Computed values

We ran DFT (r2SCAN) on In$_{3}$NSb$_{2}$ [I-4m2] (remark: without LO-TO splitting) and found that its highest zone-center phonon frequency is 329 cm-1.
When Ag$_{3}$Zr$_{2}$ [P4/nmm] (+2% biaxial strain in the (100) plane) is calculated with DFT (PBEsol) (remark: without LO-TO splitting), the highest zone-center phonon frequency is 213 cm-1.
When GaIn$_{2}$Ag$_{3}$O$_{6}$ [C2/m] is calculated with SevenNet-l3i5 (machine-learned potential) (remark: without LO-TO splitting), the highest zone-center phonon frequency is 580 cm-1.
When AlCuNi$_{2}$ [Pmmm] is calculated with DFT (PBEsol) (remark: without LO-TO splitting), the highest zone-center phonon frequency is 336 cm-1.
We ran DFT (PBEsol) on Al$_{2}$V [P6/mmm] (remark: without LO-TO splitting) and found that its highest zone-center phonon frequency is 411 cm-1.
When TiZr$_{2}$HfO$_{8}$ [Cmm2] is calculated with DFT (PBEsol) (remark: without LO-TO splitting), the highest zone-center phonon frequency is 782 cm-1.
When Zn2Hg2SeS3 [P1] (on the lattice of Zn2Cd2SeS3) is calculated with DFT (r2SCAN) (remark: without LO-TO splitting), the highest zone-center phonon frequency is 330 cm-1.
We ran DFT (r2SCAN) on NiAs-type scandium monotelluride (+3% uniaxial strain along [11-20]) (remark: without LO-TO splitting) and found that its highest zone-center phonon frequency is 210 cm-1.
When CaLaPt2Zn2 [P-3m1] (on the lattice of SrLaPt2Zn2) is calculated with MACE-MPA-0 (machine-learned potential) (remark: without LO-TO splitting), the highest zone-center phonon frequency is 172 cm-1.
We ran optB88-vdW on AlWS$_{4}$ [Cmmm] (+1.8% shear strain between [100] and [001]) (remark: without LO-TO splitting) and found that its highest zone-center phonon frequency is 431 cm-1.
When Mg$_{2}$GeO$_{4}$ (magnesium orthogermanate) [Imma] (on the lattice of Mg2SiO4) is calculated with rigid-ion Morse (force field) (remark: without LO-TO splitting), the highest zone-center phonon frequency is 953 cm-1. When unstrained Mg2GeO4 (Fd-3m) is measured, the highest zone-centre phonon is 777 cm⁻¹ (powder, Raman).
When MnGa2Se4 [I-4] (-3.6% biaxial strain in the (001) plane, other dimensions held) is calculated with DFT (PBEsol) (remark: without LO-TO splitting), the highest zone-center phonon frequency is 266 cm-1. When unstrained MnGa2Se4 (I-4) is measured, the highest zone-centre phonon is 255.3 cm⁻¹ (single crystal, 295 K, polarised Raman).
We ran BEEF-vdW on ZnPtIrTa [I-4m2] (remark: without LO-TO splitting) and found that its highest zone-center phonon frequency is 192 cm-1.
When MgAt$_{2}$ [P4$_{2}$/nmc] is calculated with HSE06+D3 (remark: without LO-TO splitting), the highest zone-center phonon frequency is 303 cm-1.
We ran DFT (PBEsol) on SnSiO$_{4}$ [Pmn2$_{1}$] (remark: without LO-TO splitting) and found that its highest zone-center phonon frequency is 863 cm-1.
We ran DFT (PBEsol) on Ir$_{5}$Cr [P-62m] (remark: without LO-TO splitting) and found that its highest zone-center phonon frequency is 246 cm-1.